Simulation summary

| Formula | Symmetry | System | Method | Remark | Result | lab value |
|---|---|---|---|---|---|---|
| MgZn2O3 | R3 | neutral O vacancy (site 1 of 4), 24-atom cell, from the pure elements | LDA | doubtful: it includes the strain energy of another functional's geometry | E_f 4.6 eV | - |
| Al₆Ni₃CoRu₂ (0 1 0) | Cmmm, No. 65 | 6.2-Å-thick slab | r²SCAN+rVV10 | - | γ_surf 2.3 J/m2 | - |
| SnCdSeTe | R3m | neutral Te vacancy, 28-atom cell | r²SCAN | - | average nearest-neighbor outward relaxation at the defect site -0.154 angstrom; largest displacement magnitude among host-lattice atoms 0.507 angstrom | - |
| CeO₂ | I4₁/amd, No. 141 | - | HSE06 | - | computed direct gap E_g,dir 3.546 eV | CeO2 (cubic fluorite, Fm-3m): smallest direct gap = 3.27 eV (powder, UV-vis absorption) |
| Sn₆W₂Mo | C222, No. 21 | - | mBJ | doubtful: the gap is so narrow that the bands may be inverted | orientationally averaged effective hole mass (harmonic average) 0.553 m₀ | - |
| NbWMo2S8 | Pmm2 | - | rev-vdW-DF2 | - | V/N 18 Å^3/atom | - |
| perovskite SnBaO₃ | - | - | r²SCAN+D3(BJ) | - | V/N 14 Å^3/atom | volume = 13.87 Å³/atom (diffraction) |
| AuAlAsBr | Cc | - | HSE06@PBE | - | computed band gap 2.0 eV | - |